GW (G0W0 from PBE) gives tetragonal AgI (under biaxial strain of +3% in the (001) plane) a calculated energy gap of 2.16 eV. As measured, unstrained AgI (cubic) has a band gap of 2.8 eV.
r2SCAN+rVV10 gives 1T-NbTe2 (No. 164) a calculated energy gap of 0.00 eV. Experiment gives NbTe2 (C2/m) a band gap of 0 eV (a metal, no gap).
hybrid DFT (HSE06) gives GeSe (No. 62) (with the lattice vectors of GeS) (remark: doubtful: the step to a band edge, which was taken from another method's bands, may not hold here) a calculated energy gap of 0.47 eV. Experiment gives unstrained GeSe (orthorhombic, Pnma) a band gap of 1.16 eV.
hybrid DFT (HSE06) gives Ti3Pt3Ge2Si (P3m1) a calculated energy gap of 1.64 eV.
TPSS gives MgScGaO4 (No. 160) a calculated energy gap of 3.21 eV.
DFT (r2SCAN) gives K2PdCl4 (No. 123) (under biaxial strain of +2.4% in the (100) plane) a calculated energy gap of 1.74 eV. In experiments on unstrained K2PdCl4 (P4/mmm), the optical gap is 1.83 eV (single crystal, 8 K, optical absorption).
DFT-PBEsol predicts that tetragonal BaO2 (I4/mmm) (-1.5% uniaxial strain along [110]) has a calculated energy gap of 2.02 eV.
optB86b-vdW predicts that Ta5NbN6 (No. 189) has a calculated energy gap of 0.00 eV.
DFT-PBE gives Ni6MoSi6 (No. 191) a calculated energy gap of 0.00 eV.
DFT-PBEsol gives YAg2GaH8 (No. 82) (with the lattice vectors of YAg2AlH8) a calculated energy gap of 0.00 eV.
HSE06@PBE gives KSbSe2 (P2/c) (-1.5% biaxial strain in the (100) plane) a calculated energy gap of 1.73 eV.
WC predicts that HfMoCo4 (No. 216) has a calculated energy gap of 0.00 eV.
PW91 gives fluorite HfO2 a calculated energy gap of 3.96 eV. In the lab, HfO2 (phase not stated) shows a band gap of 5.9 eV.
DFT-PBEsol predicts that Zn5HgS6 (No. 156) has a calculated energy gap of 0.96 eV.
DFT (LDA) predicts that YCrO3 (R-3c) (-1% biaxial strain in the (0001) plane) has a calculated energy gap of 1.19 eV.
HSE06@PBE gives MgZnSe2 (No. 160) (P = 3 GPa) a calculated energy gap of 2.85 eV.
PBE0@PBE gives WO3 (No. 63) a calculated energy gap of 3.64 eV. As measured, WO3 (phase not stated) has a band gap of 2.8 eV (indirect, approximate).
PBE0@PBE gives CdHg3Br8 (No. 111) a calculated energy gap of 3.34 eV.
HSEsol gives Ge2SbInTe5 (No. 156) (with the lattice vectors of Ge2SbGaTe5) (remark: doubtful: the step to a band edge, which was taken from another method's bands, may not hold here) a calculated energy gap of 0.00 eV.
DFT (r2SCAN) predicts that NbTiSi4 (No. 22) has a calculated energy gap of 0.00 eV.
B3LYP gives scheelite-type NaTcO4 (I41/a) a calculated energy gap of 4.58 eV.
PBE0 gives GeBi4Te7 (P-3m1) (+6.75% shear strain between [1-100] and [0001]) (remark: doubtful: the step to a band edge, which was taken from another method's bands, may not hold here) a calculated energy gap of 1.20 eV. In experiments on unstrained GeBi4Te7 (P-3m1), the band gap is 0.21 eV (powder, temperature dependence of resistivity in the intrinsic region).
LAK predicts that Sn3SiSe8 (P-3m1) has a calculated energy gap of 0.77 eV.
WC gives CsInO2 (No. 194) (P = 4 GPa) a calculated energy gap of 2.28 eV.